Simulation summary

According to r2SCAN, cubic CoV in Pm-3m (-1.5% uniaxial strain along [111]) has a magnetic moment of 0.98 Bohr magnetons per atom.
According to PBEsol, trigonal MnNaKCl6 in P312 has a magnetic moment of 0.33 Bohr magnetons per atom.
According to BEEF-vdW, CoPt2Pd5 in I4/mmm (spins alternating (001) planes) has a magnetic moment of 0.00 Bohr magnetons per atom.
According to PBEsol, tetragonal V2NbHfN4 in P4/mmm has a magnetic moment of 0.14 Bohr magnetons per atom.
According to r2SCAN, trigonal Al2Fe7 in P-3m1 has a magnetic moment of 1.85 Bohr magnetons per atom.
At the TASK level, trigonal Fe2MgSr3O9 in P-3m1 (on the lattice of Ba3MgFe2O9) shows a magnetic moment of 0.00 Bohr magnetons per atom.
At the r2SCAN level, orthorhombic Ni5Cd in Cmmm shows a magnetic moment of 0.47 Bohr magnetons per atom.
At the GAM level, orthorhombic PtCoMnNb in Pmmm shows a magnetic moment of 0.71 Bohr magnetons per atom.
At the LDA level, orthorhombic FeNiSb2O8 in Cmmm shows a magnetic moment of 0.35 Bohr magnetons per atom.
According to PBEsol+SOC, monoclinic TiRbSe2 in C2/c has a magnetic moment of 0.25 Bohr magnetons per atom.
At the HSE06+D3(BJ) level, C10H12Br2CuN4O2 in P-1 (at 2 GPa) shows a magnetic moment of 0.03 Bohr magnetons per atom.
According to BLYP, MgNiC2O6 in R-3 has a magnetic moment of 0.20 Bohr magnetons per atom.
At the PBEsol level, monoclinic NbTa4CrGe6 in P2/m shows a magnetic moment of 0.21 Bohr magnetons per atom.
According to TM, Mn3Si2Te6 in P-31c (at 6 GPa) (remark: not the ground state) has a magnetic moment of 0.85 Bohr magnetons per atom.
At the optB88-vdW level, tetragonal GaPt2Fe in I4/mmm shows a magnetic moment of 0.82 Bohr magnetons per atom.
According to HSE03, CsCoCl3 in P63/mmc (+2.25% biaxial strain in the (0001) plane) has a magnetic moment of 0.60 Bohr magnetons per atom.
According to mBEEF, orthorhombic Cu3Ti2 in Cmcm has a magnetic moment of 0.30 Bohr magnetons per atom.
At the HISS level, HfZrCo2Au2Zn2 in P-4m2 shows a magnetic moment of 0.47 Bohr magnetons per atom.
At the r2SCAN level, Hf2Re3Fe in R-3m (on the lattice of Hf2Mn3Fe) shows a magnetic moment of 0.44 Bohr magnetons per atom.
According to PBEsol, rhombohedral CrCs4SiBr12 in R-3m has a magnetic moment of 0.12 Bohr magnetons per atom.
At the HSE06 level, TiMnO3 in R3c (at 5 GPa) shows a magnetic moment of 0.00 Bohr magnetons per atom.
At the HSE06 level, rhombohedral SnAlCo4Mn2 in R-3m (on the lattice of Mn2Co4AlGe) shows a magnetic moment of 1.70 Bohr magnetons per atom.
According to r2SCAN-L, cubic CoAuMnGe in F-43m (on the lattice of MnRhCoGe) has a magnetic moment of 1.19 Bohr magnetons per atom.
At the rVV10+SOC level, monoclinic CoMnO4 in P2_1 (remark: doubtful) shows a magnetic moment of 0.33 Bohr magnetons per atom.
According to MGGAC, Li2ReBr6 in P-31m (remark: not the ground state) has a magnetic moment of 0.33 Bohr magnetons per atom.
According to TASK, trigonal Pt2Sn2VTe10 in P-3m1 has a magnetic moment of 0.12 Bohr magnetons per atom.
According to r2SCAN, L10 PtNi (+1.2% biaxial strain in the (100) plane) has a magnetic moment of 0.64 Bohr magnetons per atom. As measured, unstrained Ni0.5Pt0.5 (alloy, Fm-3m) has a saturation moment per atom of 0.22 μB (average moment per atom).
According to r2SCAN, Cr2NiSn3 in Cmmm has a magnetic moment of 1.03 Bohr magnetons per atom.
According to PBEsol, NdPd2Sn2 in I4/mmm (-1% uniaxial strain along [100]) has a magnetic moment of 0.72 Bohr magnetons per atom.
According to r2SCAN, Mo3Co3Pt2 in Pmm2 has a magnetic moment of 0.69 Bohr magnetons per atom.
At the PBEsol+SOC level, hexagonal Ni2Co3Y in P6/mmm (spins parallel) shows a magnetic moment of 0.77 Bohr magnetons per atom.
According to HSE06, Cd2NiC10N4O8H14Cl4 in P-1 has a magnetic moment of 0.05 Bohr magnetons per atom.